HSE06@PBE predicts that Mo₂S₃Se (P3m1) has a calculated energy band gap of 1.16 eV. When Mo2S3Se (alloy, P63/mmc) is measured, the optical gap is 1.79 eV (1 layer, photoluminescence). optB86b-vdW predicts that CuGaSTe (C2) has a calculated energy band gap of 0.30 eV.